NiIrFeNb (Pmmm, #47), -1.5% biaxial strain in the (001) plane by DFT (PBEsol) → lattice parameter a 3.635 Å, b lattice parameter 3.666 Å, cell length c 3.832 Å, density 12.99 g/cc, mean distance to the closest neighbouring atom 2.581 Å, minimum distance from Ni to its nearest neighbors 2.581 Å
Au2NiIn (I4/mmm) by r2SCAN meta-GGA (remark: doubtful) → lattice parameter a 4.095 Å, cell length c 7.843 Å
AlGa (R-3m), -0.5% biaxial strain in the (0001) plane by r2SCAN meta-GGA → lattice parameter a 2.916 Å, longest Ga–neighbour distance in the first coordination sphere 2.916 Å
Al4B2N2As3P (P1), at 10 GPa by HSE06 hybrid DFT → lattice parameter a 5.823 Å, b lattice parameter 5.900 Å, cell length c 5.900 Å, density 4.144 g/cc, mean distance to the closest neighbouring atom 1.831 Å, minimum distance from B to its nearest neighbors 1.523 Å
ordered GaTe0.5S0.5 (P-3m1, #164), P-3m1 order with 0% unlike pairs by HSE06+D3 → lattice parameter a 3.840 Å, cell length c 16.44 Å, density 4.732 g/cc, mean distance to the closest neighbouring atom 2.467 Å
PdZrSi (Pnma, #62), +4.5% biaxial strain in the (001) plane by r2SCAN meta-GGA → lattice parameter a 6.934 Å, b lattice parameter 4.075 Å, cell length c 7.394 Å, density 7.177 g/cc, mean distance to the closest neighbouring atom 2.606 Å, minimum distance from Zr to its nearest neighbors 2.805 Å [lab value: PdZrSi (Pnma): a = 6.59, b = 3.89, c = 7.57 Å (quoted from experiment, on the paper's own axes)]
PdNa2Br6 (R-3, #148) by rev-vdW-DF2 → lattice parameter a 7.065 Å, cell length c 17.05 Å, density 4.272 g/cc, mean distance to the closest neighbouring atom 2.606 Å
stannite-type SnHgCu2Se4, -1% biaxial strain in the (001) plane by r2SCAN meta-GGA → lattice parameter a 5.809 Å, cell length c 11.64 Å, density 6.445 g/cc, mean distance to the closest neighbouring atom 2.467 Å, minimum distance from Cu to its nearest neighbors 2.412 Å, longest Cu–neighbour distance in the first coordination sphere 2.412 Å [lab value: unstrained SnHgCu2Se4 (tetragonal, I-42m): a = 5.814 Å, density = 6.47 g/cm³ (experimental density)]
CHN5O3 (Cc, #9) by rVV10 → lattice parameter a 7.967 Å, cell length c 6.200 Å, density 1.991 g/cc, mean distance to the closest neighbouring atom 1.241 Å, ∠(a, c) of the conventional cell 99.31 ° [lab value: a = 7.995, b = 9.14, c = 6.227 Å (single crystal, 173 K, single-crystal X-ray diffraction, on the paper's own axes)]
Ag3RbI6 (Cmmm, #65), at 6 GPa by r2SCAN meta-GGA → lattice parameter a 10.22 Å, cell length c 3.897 Å, density 6.255 g/cc, mean distance to the closest neighbouring atom 2.801 Å, minimum distance from Ag to its nearest neighbors 2.706 Å, longest Ag–neighbour distance in the first coordination sphere 2.906 Å
Ag2Cu7 (P-31m, #162) by r2SCAN meta-GGA → lattice parameter a 4.580 Å, cell length c 6.365 Å, density 9.486 g/cc, mean distance to the closest neighbouring atom 2.538 Å, minimum distance from Cu to its nearest neighbors 2.486 Å, longest Cu–neighbour distance in the first coordination sphere 2.679 Å
Mo2InCsO8 (P-3m1, #164), +2.4% uniaxial strain along [11-20] by HSE06 hybrid DFT → lattice parameter a 5.870 Å, cell length c 8.239 Å, density 3.771 g/cc, mean distance to the closest neighbouring atom 1.909 Å, minimum distance from Cs to its nearest neighbors 3.316 Å, longest Cs–neighbour distance in the first coordination sphere 3.511 Å
Nb2PdS6 (C2/m, #12), +1% uniaxial strain along [010] by r2SCAN+D3(BJ) → lattice parameter a 11.78 Å, b lattice parameter 3.309 Å, cell length c 9.924 Å, density 4.612 g/cc, mean distance to the closest neighbouring atom 2.401 Å, minimum distance from Pd to its nearest neighbors 2.326 Å
CuNi2Sc3 (P-3m1, #164), -1.6% biaxial strain in the (0001) plane by r2SCAN meta-GGA → lattice parameter a 4.418 Å, cell length c 11.18 Å, density 5.551 g/cc, mean distance to the closest neighbouring atom 2.709 Å, minimum distance from Cu to its nearest neighbors 2.712 Å, longest Cu–neighbour distance in the first coordination sphere 2.833 Å
Co2Ir3W (C2/m, #12), -1.5% uniaxial strain along [001] by DFT (PBEsol) → lattice parameter a 8.726 Å, b lattice parameter 2.690 Å, cell length c 7.362 Å, density 18.49 g/cc, mean distance to the closest neighbouring atom 2.603 Å, minimum distance from Ir to its nearest neighbors 2.584 Å
montroydite (mercury(II) oxide), -0.75% uniaxial strain along [100] by r2SCAN+D3(BJ) → lattice parameter a 6.637 Å, b lattice parameter 5.504 Å, cell length c 3.551 Å, density 11.09 g/cc, mean distance to the closest neighbouring atom 2.056 Å, minimum distance from O to its nearest neighbors 2.056 Å [lab value: HgO (Pnma): a = 6.613, b = 5.521, c = 3.522 Å (diffraction, on the paper's own axes); unstrained HgO (montroydite, Pnma): density = 11.1 g/cm³]
FeCo2Ge (P4/mmm), +0.8% biaxial strain in the (001) plane by DFT (PBEsol) → lattice parameter a 3.962 Å, cell length c 2.895 Å, density 9.002 g/cc, mean distance to the closest neighbouring atom 2.453 Å, minimum distance from Ge to its nearest neighbors 2.453 Å, longest Ge–neighbour distance in the first coordination sphere 2.453 Å
RuTa8 (I4/mmm, #139) by r2SCAN meta-GGA → lattice parameter a 9.846 Å, cell length c 3.248 Å, density 16.34 g/cc, mean distance to the closest neighbouring atom 2.810 Å, minimum distance from Ta to its nearest neighbors 2.791 Å, longest Ta–neighbour distance in the first coordination sphere 3.318 Å
Ag3NiCo2 (P3m1, #156), -1% biaxial strain in the (0001) plane by DFT (PBEsol) → lattice parameter a 2.659 Å, cell length c 13.26 Å, density 10.23 g/cc, mean distance to the closest neighbouring atom 2.567 Å, minimum distance from Ni to its nearest neighbors 2.383 Å, longest Ni–neighbour distance in the first coordination sphere 2.706 Å
Cu2Ni2Co3 (R3m, #160), at 3 GPa by r2SCAN meta-GGA → lattice parameter a 2.464 Å, cell length c 42.87 Å, density 9.312 g/cc, mean distance to the closest neighbouring atom 2.448 Å, minimum distance from Cu to its nearest neighbors 2.464 Å, longest Cu–neighbour distance in the first coordination sphere 2.542 Å
C5H5Br2N (Pca21) by r2SCAN+D3(BJ) → lattice parameter a 14.21 Å, b lattice parameter 4.508 Å, cell length c 10.60 Å, density 2.338 g/cc, mean distance to the closest neighbouring atom 1.237 Å, minimum distance from N to its nearest neighbors 1.058 Å [lab value: a = 14.256, b = 4.606, c = 10.758 Å (293 K, diffraction, on the paper's own axes)]
Al5CoNbTi3 (P4mm, #99), -2% uniaxial strain along [001] by r2SCAN meta-GGA → lattice parameter a 2.828 Å, cell length c 18.83 Å, density 4.744 g/cc, mean distance to the closest neighbouring atom 2.704 Å, minimum distance from Co to its nearest neighbors 2.435 Å, longest Co–neighbour distance in the first coordination sphere 2.439 Å
germanium carbide (P3m1, #156), -2% biaxial strain in the (0001) plane by r2SCAN+rVV10 → lattice parameter a 2.823 Å, cell length c 10.64 Å, density 5.746 g/cc, mean distance to the closest neighbouring atom 1.857 Å, minimum distance from C to its nearest neighbors 1.695 Å, longest C–neighbour distance in the first coordination sphere 1.977 Å
Ni5Si (Cmmm), +0.8% biaxial strain in the (001) plane by DFT (PBEsol) → lattice parameter a 3.530 Å, b lattice parameter 10.32 Å, cell length c 3.444 Å, density 8.514 g/cc, mean distance to the closest neighbouring atom 2.421 Å, minimum distance from Si to its nearest neighbors 2.425 Å